DFT results

NiO (Fm-3m) by LDA (VWN) (remark: doubtful) -> density of states within about 0.2 eV of the Fermi level 0.888 states/eV per atom, mean Fermi velocity 4.279 10⁵ m/s
HfTa$_2$W$_3$C$_6$ (No. 6) by PET-OMat-S (machine-learned potential) -> energy of formation -0.3 eV per atom
Y$_3$TlZnAs$_4$ (No. 215) by HSE06@PBE -> calculated band gap 1.4 eV
chalcopyrite CuInSe2 (I-42d), (110) surface, 6.2 Å film by PBE -> ionization potential 5.2 eV [measured: CuInSe2 (I-42d): ionisation energy 5.65 eV (single crystal, (011) face, photoelectron spectroscopy)]
PbCdSSe (R3m), neutral S vacancy, 28-atom cell, from the pure elements by rev-vdW-DF2 -> defect formation energy 2.6 eV
WMoN (No. 119), (100) surface, thickness t = 8.5 Å by rSCAN -> calculated band gap 0.0 eV
ScNiSi (No. 62) by PBE -> density of states within about 0.4 eV of the Fermi level 0.526 states/eV per atom
Co$_4$SbAs$_3$S$_4$ (No. 146) by PBEsol -> energy of formation -0.5 eV per atom
GeSiCSn (No. 156), (11$\bar{2}$0) surface, thickness t = 3.7 Å by PBE -> calculated band gap 0.8 eV
alpha-NbPd$_3$, neutral Nb vacancy, Nb-rich case, periodic cell with 36 atoms by PBEsol -> defect formation energy 3.1 eV
Ta$_5$NbN$_6$ (No. 189), (10$\bar{1}$0) surface, thickness t = 4.5 Å by rev-vdW-DF2 -> density of states within about 0.2 eV of the Fermi level 0.992 states/eV per atom
InP (indium phosphide), (110) surface, thickness t = 8.4 Å by PBEsol+D3(BJ) -> electron affinity 4.1 eV [measured: electron affinity 4.38 eV (single crystal, (110) face, photoelectric threshold minus gap)]
W$_2$Se$_3$Te (No. 156), neutral Se vacancy (site 3 of 3), relative to the pure elements, supercell of 24 atoms by rev-vdW-DF2 -> defect formation energy 3.1 eV
Ga$_2$AlN$_3$ (No. 44), (010) surface, thickness t = 4.8 Å by PBE -> surface energy 1.8 J/m²
SiGe$_2$C$_2$ (No. 8) by PBE -> mean distance from Si to its nearest neighbour 2.106 Å, mean distance from Ge to its nearest neighbour 2.048 Å
AgIn (No. 187), (11$\bar{2}$0) surface, thickness t = 9.5 Å by vdW-DF-cx -> work function 3.9 eV
HfZr$_5$N$_4$ (No. 6) by r2SCAN -> density of states within about 0.4 eV of the Fermi level 0.413 states/eV per atom, energy of mixing from Hf3N2 and Zr3N2 in the R-3m structure -0.226 meV/atom
CaBi$_2$ (No. 63), (001) surface, thickness t = 9.0 Å by revPBE+D3(BJ) -> density of states within about 0.2 eV of the Fermi level 0.447 states/eV per atom
bcc tantalum, (001) surface, thickness t = 5.0 Å by PBE -> surface energy 2.5 J/m² [measured: Ta (Im-3m): mean surface energy 2.5 J/m² (solid-vapor, at the melting point)]
ScInN$_2$ (No. 123), (110) surface, thickness t = 11.4 Å by PBEsol -> surface energy 1.0 J/m²
Ta$_2$WMo$_3$ (No. 38), (010) surface, thickness t = 4.6 Å by r2SCAN -> work function 4.6 eV
BiNbS$_2$Se$_2$ (No. 6), sheet, N = 3 layers by PET-OMat-S+D3(BJ) (machine-learned potential) -> cleavage energy 0.4 J/m²
D03 Ta$_3$W (No. 225) by PBE -> density of states within about 0.4 eV of the Fermi level 1.041 states/eV per atom, shear modulus (Hill average) 75.60 GPa, Young's modulus (Hill average) 203.7 GPa, energy of mixing from Ta and W in the Im-3m structure -41.81 meV/atom, Poisson's ratio (Hill average) 0.347, longitudinal speed of sound in a polycrystal 4.343 km/s
Te (tellurium) (No. 221) by PBEsol -> density of states within about 0.4 eV of the Fermi level 0.568 states/eV per atom